## ScAlSb$_{2}$ (P4/mmm, tetragonal)
SevenNet-l3i5 (machine-learned potential) results
shear modulus (Hill average): 16.39 GPa
Young's modulus (Hill average): 44.61 GPa
elastic constant C11: 81.92 GPa
elastic constant C12: 57.05 GPa
elastic constant C13: 23.96 GPa
elastic constant C33: 107.4 GPa

## SrZnO$_{2}$ (P4/mmm, tetragonal)
PBEsol results
bulk modulus: 116 GPa

## Sc$_{2}$Y (R$\bar{3}$m, rhombohedral)
PBEsol results
density of states within about 0.2 eV of the Fermi level: 1.639 states/eV per atom
mean Fermi velocity: 2.197 10⁵ m/s

## BaPbSn$_{2}$O$_{6}$ (I$\bar{4}$2m, tetragonal), +3% (001) biaxial strain
PBE results
energy relative to the unstrained cell: 17.24 meV/atom
mean in-plane stress, positive in tension: 6.379 GPa

## In$_{2}$CS (R3m, rhombohedral)
PET-MAD-S 1.6 (machine-learned potential) results
elastic constant C44: 18.50 GPa
Poisson's ratio (Hill average): 0.311
longitudinal speed of sound in a polycrystal: 4.601 km/s
transverse speed of sound in a polycrystal: 2.412 km/s
elastic Debye temperature: 291.6 K

## LiAlSn2O6 (Pmm2)
PBE results
formation energy: -1.74 eV/atom

## NiAs-type SnCu, uniaxially strained by -0.5% along [0001]
LAK results
density of states within about 0.2 eV of the Fermi level: 0.281 states/eV per atom
mean Fermi velocity: 11.91 10⁵ m/s

## MnCo (P4/mmm), on the lattice of MnPd
PBEsol results
net magnetic moment: 0.56 μB/atom

## WAl4 (I4/m), +1.2% biaxial strain in the (100) plane
PBE results
remark: doubtful: the cells may differ in a second way, such as a distortion that only some of them made, so their differences needn't come from the stated change
density of states within about 0.2 eV of the Fermi level: 0.444 states/eV per atom
energy relative to the unstrained cell: -0.808 meV/atom
mean in-plane stress, positive in tension: 0.044 GPa

## alpha-cristobalite SiO$_{2}$ (P4$_{1}$2$_{1}$2, tetragonal), +2.4% (001) biaxial strain
HSEsol results
calculated smallest direct gap: 7.254 eV
experiment: unstrained SiO2 (P42/mnm): optical gap = 8.75 eV (single crystal, 290 K, optical absorption threshold)

## Ti4Ir7Co (C2/m), at 5 GPa
PBE results
density of states within about 0.4 eV of the Fermi level: 1.201 states/eV per atom

## ordered Sn$_{0.5}$Si$_{0.5}$C (P6$_{3}$mc, hexagonal), [1$\bar{1}$00], [0001] shear strain component = +4.5%
HSE06 results
calculated band gap: 1.88 eV